DFT results

| Crystal | Symmetry | Case | Method | Volume [Å3/atom] | experiment |
|---|---|---|---|---|---|
| FeCo | Cmmm, orthorhombic | uniaxially strained by +1.5% along [001] | SevenNet-l3i5 (machine-learned potential) | 11.3 | unstrained FeCo (Pm-3m): volume = 11.66 Å³/atom (diffraction) |